At the HSE06@PBE level, a sheet of β-PbO in Pbcm (1 layer) shows a theoretical band gap of 3.7 eV. In the lab, bulk PbO (massicot (β), Pbcm) shows a band gap of 2.8 eV (approximate value).

At the HSE06@PBE level, TlBiS₂ in No. 166 shows a theoretical band gap of 0.9 eV. Measurements on it find a band gap of 0.4 eV.

According to revPBE+D3(BJ), high tridymite (SiO₂) has a theoretical band gap of 5.6 eV. In experiments on SiO2 (amorphous), the band gap is 8.9 eV (approximate).

At the PBEsol level, rock-salt LiBr(001) surface in No. 225 (thickness t = 10.8 Å) shows a theoretical band gap of 4.9 eV. As measured, bulk LiBr (rock salt, Fm-3m) has a band gap of 7.6 eV (mostly low-temperature values).

According to HSE06@PBE, rock-salt RbCl(001) surface in No. 225 (thickness t = 6.5 Å) has a theoretical band gap of 6.0 eV. When bulk RbCl (rocksalt, Fm-3m) is measured, the band gap is 8.2 eV (80 K, direct, Γ15(3/2)-Γ1 interband threshold, optical absorption).

At the r2SCAN+rVV10 level, a sheet of Zr3S4Se2 in C2/m (2 layers) shows a theoretical band gap of 0.9 eV.

According to LDA, LiTiO₂(110) surface in No. 123 (thickness t = 10.5 Å) has a theoretical band gap of 0.0 eV.

At the LDA level, GeSb₂S₂Te₂ in No. 160 shows a theoretical band gap of 0.4 eV.

According to PBEsol, In₂Ga₃As₅(100) surface in No. 5 (thickness t = 18.5 Å) has a theoretical band gap of 0.9 eV. Experiment gives Ga0.6In0.4As (alloy, F-43m) a band gap of 0.9 eV (polycrystal, direct, n-type, extrapolated to 0 K, optical absorption).

At the PBE+D3 level, SbSI in No. 62 shows a theoretical band gap of 1.5 eV. In experiments on SbSI (Pnma), the band gap is 1.89 eV (paraelectric orthorhombic Pnma, single crystal, 300 K, optical absorption spectroscopy).

At the HSE06+D4 level, CdHgTe₂ in No. 156 shows a theoretical band gap of 0.7 eV.

At the revPBE level, the (11-20) surface of CuGaOS in P3m1 (5.2 Å film) shows a theoretical band gap of 0.0 eV.

According to r2SCAN, Ge₂C₃Si₃ in No. 156 has a theoretical band gap of 0.0 eV.

According to HSE06@PBE, Mg₂SnGeN₄ in No. 7 has a theoretical band gap of 2.8 eV.

At the LDA level, hexagonal InGaO₃ shows a theoretical band gap of 1.8 eV. Experiment gives InGaO3 (β-Ga2O3 type, C2/m) a band gap of 3.3 eV (approximate).

At the vdW-DF-C09 level, RbAu(110) surface in No. 221 (thickness t = 8.9 Å) shows a theoretical band gap of 0.6 eV.